| Compound | Symmetry | Theory | Valence-band-to-4f charge-transfer energy [eV] | Mean lanthanide oxidation state in the Hubbard-I limit |
|---|---|---|---|---|
| rhombohedral EuMgAlO₄ | R3m, #160 | the Hubbard-I limit (on PBEsol, with multiplets scaled to measurement) | 3.6 | 3 |
| tetragonal YbOCl | P4/nmm, #129 | the Hubbard-I limit (on PBEsol, with multiplets scaled to measurement) | 3.7 | 3 |